Computed values

HSE06 run on dibarium silicide (Fm3̄m) finished: volume = 42.6 Å³ per atom
r²SCAN run on RhSiS (P2₁/c) finished: volume = 15.6 Å³ per atom
r²SCAN run on Li₂CeN₂ (P3̄m1) finished: volume = 12.0 Å³ per atom
r²SCAN run on BeCoF₆ (R3̄) finished: volume = 9.3 Å³ per atom
HSE06 run on CaThN2 (I41/amd) finished: volume = 16.6 Å³ per atom
r²SCAN+rVV10 run on magnesium indium selenide (R3̄m) finished: volume = 27.1 Å³ per atom
HSE06 run on PbSb2O6-type CaSb2O6 (P-31m) finished: volume = 13.4 Å³ per atom [lab value: volume = 13.27 Å³/atom (294 K, diffraction)]
PBEsol run on TbScNb₂O₈ (C2) finished: volume = 11.5 Å³ per atom